First-principles data

When the (11-20) surface of NiFe (P-6m2) (4.9 Å film) is calculated with optB88-vdW, the maximum site-projected spin moment is 2.972 Bohr magnetons.
We ran MACE-MPA-0 (machine-learned potential) on TiZrO4 (P4/nbm, no. 125) and found that its V/N is 11 Å³/atom.
We ran DFT-PBE on the (110) surface of AlN (F-43m) (9.3 Å film) (remark: doubtful: it includes the strain energy of another functional's geometry) and found that its surface energy γ is 2.3 J m-2.
When a two-dimensional (2D) nanosheet of orthorhombic GeSe (3 layers) is calculated with HSE06@PBE, the computed bandgap energy is 1.5 eV. In experiments on GeSe (Pnma), the band gap is 1.26 eV (nanostructure, 4 layers, diffuse reflectance).
When a (110) slab of TaW (Pm-3m, no. 221) (4.6 Å film) is calculated with PET-OMat-S (machine-learned potential), the surface energy γ is 2.7 J m-2.
We ran DFT-PBE on the (10-10) surface of TaN (P63/mmc) (10.0 Å film) and found that its D(E) averaged from about 0.2 eV below to about 0.2 eV above E_F is 0.366 states/eV per atom.
We ran DFT-PBE on TaNbV2O8 (P-1, no. 2) and found that its net magnetization is 0.3 μ_B/atom.
We ran AM05 on Ge3C (P3m1, no. 156) (remark: doubtful) and found that its D(E) averaged from about 0.4 eV below to about 0.4 eV above E_F is 0.161 states/eV per atom.
We ran DFT-PBE on In2PSb (P3m1, no. 156) (remark: doubtful) and found that its elastic modulus C13 is 23.49 GPa, its elastic modulus C33 is 92.84 GPa and its elastic modulus C44 is 18.47 GPa.
We ran DFT-PBEsol on the (010) surface of Y2Sc3N5 (Immm) (4.6 Å film) and found that its average nearest-neighbour interatomic distance is 2.155 angstrom, its extent of the slab's atomic coordinates along the surface normal is 2.791 angstrom and its minimum nearest-neighbour distance is 2.092 angstrom.
We ran MACE-MPA-0+D3(BJ) (machine-learned potential) on In2AlGaO6 (R3, no. 146) and found that its arithmetic mean of the Voigt and Reuss shear moduli is 82.07 GPa, its polycrystalline Young's modulus (Hill) is 214.9 GPa, its highest zone-center phonon frequency of the computed cell is 646.0 cm^-1, its E_mix (ref. InGaO3 and InAlO3, both R32) is -1.772 meV/atom, its Poisson's ratio (Hill) is 0.309 and its aggregate compressional wave velocity V_P is 6.820 km s⁻¹.
When Sn2GeSi (P3m1, no. 156) is calculated with DFT-PBE, the lowest zone-centre optic mode frequency (negative when imaginary) is 40.78 cm^-1.
When a two-dimensional (2D) nanosheet of Sn2Si2S2Te3Se3 is calculated with DFT (r2SCAN), the D(E) averaged from about 0.4 eV below to about 0.4 eV above E_F is 0.176 states/eV per atom.
We ran PBE0 on wurtzite CdTe (P63mc) and found that its computed widest DOS gap near the Fermi level E_F is 2.176 eV and its computed HOMO-LUMO gap is 2.176 eV. When CdTe (P63mc) is measured, the band gap is 1.47 eV (film, UV-Vis absorption).
When La (I4/mmm, no. 139) is calculated with DFT-PBE, the D(E) averaged from about 0.4 eV below to about 0.4 eV above E_F is 1.544 states/eV per atom.
When the (100) surface of LaNiBP (P4/nmm) (8.1 Å film) is calculated with DFT-PBEsol, the D(E) averaged from about 0.2 eV below to about 0.2 eV above E_F is 0.424 states/eV per atom.
When the (110) surface of LiAlF4 (P-43m) (5.9 Å film) is calculated with HSE06@PBE, the IP is 11.7 eV.
When a (110) slab of rock-salt BaS (20.2 Å film) is calculated with hybrid DFT (HSE06), the conduction band minimum below the vacuum level is 1.9 eV. Experimentally, BaS (cubic, Fm-3m) has an electron affinity of 0.84 eV (800 K).
When NaBiSSe (R3m, no. 160) is calculated with PBE+D3(BJ) (remark: doubtful: it includes the strain energy of another functional's geometry), the E_form is -0.8 eV per atom.
We ran SCAN on a thin film exposing the (001) face of TiO2 (about 14 Å thick, with S for the outermost O) and found that its IP is 7.5 eV.
We ran DFT (r2SCAN) on a (100) slab of LuNi2B2C (I4/mmm, no. 139) (6.9 Å film) and found that its E_vac − E_F is 4.3 eV.
When a (100) slab of Na5Cl3Br2 (C2/m, no. 12) (4.5 Å film) is calculated with DFT-PBEsol, the computed direct band gap is 4.656 eV.
We ran MACE-MPA-0 (machine-learned potential) on BiCrO3 (R32, no. 155) and found that its elastic modulus C44 is 40.95 GPa, its Poisson's ratio (Hill) is 0.373, its aggregate compressional wave velocity V_P is 5.109 km s⁻¹, its v_t (polycrystal) is 2.301 km s⁻¹ and its Debye temperature from elastic constants is 325.0 K.
When monoclinic AlNbO4 (C2/m, no. 12) is calculated with HSE06@PBE, the computed widest DOS gap near the Fermi level E_F is 5.540 eV and the computed HOMO-LUMO gap is 5.540 eV.